DFT results

Task: estimate the r2SCAN result for Ga5InP3Sb3 (space group No. 156) (-3% biaxial strain parallel to (11-20)) (remark: without LO-TO splitting).
Answer: highest-frequency Γ mode without LO–TO splitting 378 1/cm

Q: What does PBEsol+DMFT give for Nb2PbBaN2O4 (space group No. 107)?
A: The theoretical band gap is 1.7 eV.

Task: estimate the PET-MAD-S 1.6 (machine-learned potential) result for NaLiTe (space group P42/mmc).
Answer: Hill shear modulus 11.58 GPa, Hill-averaged Young's modulus 29.88 GPa, C11 42.07 GPa, C12 13.82 GPa, C13 15.48 GPa and C33 40.08 GPa

Q: What does PBEsol give for GaPtNb (space group No. 216) (uniaxially strained by -1% along [001])?
A: The E_strain is 0.847 meV/atom and the axial stress under uniaxial loading (tensile positive) is -1.388 GPa.

Q: What does PBEsol give for Mg2CaSeS2 (space group No. 71)?
A: The atomic volume is 20 Å³/atom.

Q: What does r2SCAN give for Al3Sc3N2O6 (space group No. 12)?
A: The mean N–neighbor distance (4 nearest neighbors) is 1.998 Å.

Task: estimate the r2SCAN result for Pt4Ti4Ge3Si (space group No. 25) (remark: without LO-TO splitting).
Answer: highest-frequency Γ mode without LO–TO splitting 341 1/cm

Task: estimate the RPA@PBEsol result for GaNiPdTi (space group No. 216) (remark: doubtful: it includes the strain energy of another functional's geometry).
Answer: heat of formation -0.6 eV/atom

Task: estimate the r2SCAN result for Na2RbCsSe2 (space group No. 99).
Answer: atomic volume 32 Å³/atom

Task: estimate the PET-OMAD-S (machine-learned potential) result for Ag2TiS3 (space group Cc).
Answer: θD from the mean sound velocity 174.0 K

Task: estimate the vdW-DF3-opt1 result for aluminum diboride (space group No. 191) (remark: without LO-TO splitting).
Answer: highest-frequency Γ mode without LO–TO splitting 981 1/cm
As measured, AlB2 (P6/mmm) has a highest zone-centre phonon of 980 cm⁻¹ (hexagonal AlB2-type, Raman scattering).

Q: What does BLYP give for wurtzite ZnSe (space group P63mc) (+5.4% shear strain between [11-20] and [1-100])?
A: The theoretical band gap is 0.8 eV.
In experiments on unstrained ZnSe (P63mc), the band gap is 2.87 eV (single crystal, 15 K, optical transmission).